DFT results

Compound & Space group & Case & Method & Remark & Result & observed \\
\hline
C1 F2 Sc2 & P$\bar{3}$m1 & - & rVV10 & - & energy of formation -2.6 eV/atom & - \\
Ba1 Ca3 Ge8 & R32 & - & PET-MAD-S 1.6 (machine-learned potential) & - & elastic constant C44 7.21 GPa; Poisson's ratio (Hill average) 0.405; longitudinal speed of sound in a polycrystal 3.746 km/s; transverse speed of sound in a polycrystal 1.499 km/s; elastic Debye temperature 173.3 K & - \\
Cu1 K1 O1 & Cmcm & - & MACE-MPA-0 (machine-learned potential) & - & volume 22 Å³/atom & Cu1 K1 O1 (I-4m2): volume = 19.82 Å³/atom (diffraction) \\
Al1 Cu1 Ta1 & P4/nmm & - & HSE06 & - & calculated band gap 0.0 eV & - \\
In1 Sn1 Ti6 & Pm$\bar{3}$ & - & PBEsol & - & energy of formation -0.3 eV/atom & - \\
Al1 Co4 Nb1 & F$\bar{4}$3m & - & r2SCAN & - & lowest optical phonon at the zone centre (negative if imaginary) 26.31 cm⁻¹ & - \\
Ga2 Pd1 Ru1 & Fm$\bar{3}$m & - & r2SCAN & - & volume 14 Å³/atom & - \\
Ga2 Nb1 Zr3 & Fmm2 & - & r2SCAN & - & phonon-limited resistivity at 300 K 42 μΩ cm & - \\
Fe2 O7 P2 & C2/m & - & PBEsol+SOC & - & net moment 0.7 μB/atom & - \\
C3 Ta3 W2 Zr1 & P3m1 & - & WC & - & calculated band gap 0.0 eV & - \\
Hf1 Te1 & I4$_{1}$md & - & PBEsol & - & volume 23 Å³/atom & - \\
Ag3 Al2 La1 & P6/mmm & - & PBEsol & - & resistivity times mean free path, ρλ (along c) 11.48 10⁻¹⁶ Ω m² & - \\
wurtzite InN & - & -1.6% uniaxial deformation along [11$\bar{2}$0] & PBE0 & - & calculated smallest direct gap 1.333 eV; energy relative to the unstrained cell 2.316 meV/atom; uniaxial stress, positive in tension -2.853 GPa & unstrained InN (P63mc): band gap = 0.7 eV (300 K, direct) \\
NdHI2 & P63/mmc & on the lattice of LaHI2 & rVV10 & - & mean distance to the nearest neighbour 2.854 Å; mean distance from the Nd site to its 3 nearest neighbours 2.451 Å & - \\
Rh2 Ta1 W3 & Cmmm & - & PBEsol & without LO-TO splitting & top optical phonon 234 cm-1 & - \\
Ga1 In1 Pd2 & P4/mmm & - & HSE06 & without LO-TO splitting & top optical phonon 174 cm-1 & - \\